Simulation summary

## Nb5Ga3 (space group I4/mcm)
revTPSS results
V/N: 16.5 Å³/atom
measured: volume = 16.78 Å³/atom (diffraction)

## α-iron tetraphosphide
vdW-DF-cx results
V/N: 14.2 Å³/atom
measured: FeP4 (C2221): volume = 14.13 Å³/atom (diffraction)